Calculations on LiAg2Ga [Fm-3m] with DFT (PBEsol) yield a lowest optical phonon frequency at Γ (imaginary shown as negative) of 102.5 cm^-1.

In the lab, WSi2 (I4/mmm) shows a volume of 13.48 Å³/atom (diffraction). With WC, we obtain for hexagonal tungsten silicide [#180] a volume per atom of 13.4 Å^3/atom.

In the lab, SiO2 (amorphous) shows an electron mass of 0.5 m_e (film, tunnelling effective mass, thermally grown thin oxide, Fowler-Nordheim tunnelling). With DFT (PBE), we obtain for hexagonal silicon(IV) oxide (SiO₂) [#182] a conduction-band effective mass of 0.56 m0.

Calculations on trigonal Sn₂GeTe₃ [#164] with DFT (PBEsol) yield a volume per atom of 29.9 Å^3/atom.

With vdW-DF2, we obtain for Pb2ZrTiO6 [P4/mmm] (remark: doubtful: it includes the strain energy of another functional's geometry) a formation enthalpy of -2.75 eV atom⁻¹.

When BaFBr (P4/nmm) is measured, the optical gap is 7.6 eV (excitation spectrum threshold). Calculations on matlockite-type BaFBr [#129] with hybrid DFT (HSE06) yield a calculated Eg of 6.04 eV.

Calculations on tetragonal SnHfPb₂O₆ [#123] (under an applied pressure of 4 GPa) with DFT (PBEsol) yield a calculated Eg of 2.46 eV.

With PET-OMat-S (machine-learned potential), we obtain for RbAgCuBr4 [P42/mmc] (+2% biaxial strain in the (100) plane) a volume per atom of 38.0 Å^3/atom.

Calculations on rhombohedral InCdAlO₄ [#160] with MACE-MPA-0+D3(BJ) (machine-learned potential) yield a bulk modulus B of 151 GPa.

With hybrid DFT (HSE06), we obtain for tetragonal ordered Ta₀.₅Nb₀.₅Se₄ [#89] a calculated Eg of 0.00 eV.

Calculations on orthorhombic ZnCd₃S₃Se [#46] with PET-OMat-S (machine-learned potential) yield a bulk modulus B of 54 GPa.

With PET-OMat-S (machine-learned potential), we obtain for tetragonal HgVSc [#107] (remark: not the ground state) a lowest optical phonon frequency at Γ (imaginary shown as negative) of 108.0 cm^-1.

With DFT (PBEsol), we obtain for orthorhombic Mg₃SeTe₂ [#44] a calculated Eg of 2.05 eV.

Calculations on trigonal AlIn₂AsSb₂ [#156] (+2% biaxial strain parallel to (0001)) with DFT-LDA (remark: without LO-TO splitting) yield a highest-frequency Γ mode without LO–TO splitting of 314 cm^-1.

Calculations on rhombohedral BiGaPt₂Mn₂ [#160] (ferromagnetic order) with SCAN yield a magnetic moment per atom of 1.38 μB/atom.

Calculations on tetragonal ordered LiCl₀.₈Br₀.₂ [#139] with DFT (r2SCAN) yield a volume per atom of 17.5 Å^3/atom.